In the lab, unstrained Ni5Ga3 (Cmmm) shows a volume of 11.92 Å³/atom (diffraction). Within PBEsol, δ-Ni5Ga3 (+2% uniaxial strain along [001]) is found to have a volume of 11.5 A^3/atom.
Ge8Si7C (Cm) (at 6 GPa) was studied in MS2, where its volume equals 18.8 A^3/atom.
Ru4Ir (Cm) (-3% uniaxial strain along [010]) was studied in MACE-MPA-0 (machine-learned potential), where its volume equals 13.8 A^3/atom.
Within PET-OMat-S (machine-learned potential), ZnAsS (Pnma) is found to have a volume of 22.7 A^3/atom.
ordered Ta0.75Nb0.25N (C2) was studied in PBEsol, where its volume equals 10.7 A^3/atom.
As measured, unstrained Sb2SeTe2 (R-3m) has a volume of 30.32 Å³/atom (302 K, diffraction). Within r2SCAN+rVV10, tetradymite-type Sb2SeTe2 (+2% biaxial strain in the (0001) plane) is found to have a volume of 31.6 A^3/atom.
In experiments on Ag (Fm-3m) at ambient pressure, the volume is 17.06 Å³/atom (diffraction). Within EAM (force field), silver (Ag) (at 4.5 GPa) is found to have a volume of 16.4 A^3/atom.
NiAs-type barium oxide (P63/mmc) (-2.4% uniaxial strain along [1-100]) was studied in SevenNet-l3i5+D3(BJ) (machine-learned potential), where its volume equals 20.8 A^3/atom.
CaAl2ZrO6 (I-42m) (at 5 GPa) was studied in PET-OMat-S (machine-learned potential), where its volume equals 9.8 A^3/atom.
AlVRe2 (F-43m) (+3% uniaxial strain along [001]) was studied in PBEsol, where its volume equals 14.1 A^3/atom.
Within PBEsol, InTaC2 (P63mc) is found to have a volume of 15.1 A^3/atom.
Within SevenNet-0 (machine-learned potential), Mn2RhCo (Fm-3m) is found to have a volume of 13.3 A^3/atom.
Within PBE, WMo3 (P2/m) (+3% uniaxial strain along [100]) is found to have a volume of 16.1 A^3/atom.
MgTeO (R3) was studied in MACE-MPA-0 (machine-learned potential), where its volume equals 17.8 A^3/atom.
Within PET-MAD-S 1.6+D3(BJ) (machine-learned potential), Bi3SbTe6 (R3m) (-1% biaxial strain in the (0001) plane) is found to have a volume of 34.1 A^3/atom.
HfTiN (Cmmm) (-1% uniaxial strain along [100]) was studied in PBEsol, where its volume equals 13.4 A^3/atom.
Experiment gives TiC (Fm-3m) a volume of 10.13 Å³/atom (diffraction). Within PBEsol, titanium carbide (TiC) (P63mc) is found to have a volume of 11.5 A^3/atom.
Within MACE-MPA-0+D3(BJ) (machine-learned potential), monoclinic Li2ZrO3 (C2/c) (-3% biaxial strain in the (001) plane) is found to have a volume of 9.6 A^3/atom.
BaCaSn2O6 (Amm2) was studied in MACE-MPA-0 (machine-learned potential), where its volume equals 14.2 A^3/atom.
Within PET-OMat-S (machine-learned potential), ordered W0.5Mo0.5Ru3 (P-6m2) (+2% biaxial strain in the (0001) plane) is found to have a volume of 14.7 A^3/atom.
Within r²SCAN, ordered Ge0.25Si0.75 (R3m) (-1% biaxial strain in the (0001) plane) is found to have a volume of 20.4 A^3/atom.
Within PET-OMat-S (machine-learned potential), ordered Sn0.25Si0.25Ge0.5 (P3m1) (+0.75% biaxial strain in the (0001) plane) is found to have a volume of 26.1 A^3/atom.
Experimentally, unstrained CoGa (Pm-3m) has a volume of 11.92 Å³/atom (diffraction). B2 CoGa (Pm-3m) (-2.4% uniaxial strain along [110]) was studied in PET-OMAD-S (machine-learned potential), where its volume equals 11.4 A^3/atom.
Measurements on unstrained Gd2O3 (Ia-3) find a volume of 15.80 Å³/atom (293 K, diffraction). Within rigid-ion Morse (force field), hexagonal gadolinia (P-3m1) (+0.8% uniaxial strain along [0001]) is found to have a volume of 14.9 A^3/atom.
Measurements on GeO2 (P42/mnm) find a volume of 9.23 Å³/atom (diffraction). α-cristobalite germania (P41212) was studied in MACE-MPA-0+D3(BJ) (machine-learned potential), where its volume equals 14.9 A^3/atom.
Within PBE+D3(BJ), AlB2As3 (Amm2) is found to have a volume of 19.8 A^3/atom.
Au5Pd3Sn8 (P-3m1) (+1.5% biaxial strain in the (0001) plane) was studied in PBEsol, where its volume equals 21.6 A^3/atom.
Within revPBE, Sr2PdZnSi6 (Cm) (at 10 GPa) is found to have a volume of 17.6 A^3/atom.
SrCo2 (Fd-3m) was studied in PET-OMat-S (machine-learned potential), where its volume equals 17.3 A^3/atom.
VTi3Si4 (Pmmm) (+1% biaxial strain in the (001) plane) was studied in MACE-MPA-0 (machine-learned potential), where its volume equals 14.2 A^3/atom.
Co3NiSi8 (C2/m) was studied in r²SCAN, where its volume equals 12.6 A^3/atom.
Within MACE-MPA-0 (machine-learned potential), IGZO (InGaZnO4) (R3m) (-1.5% uniaxial strain along [0001]) is found to have a volume of 12.1 A^3/atom.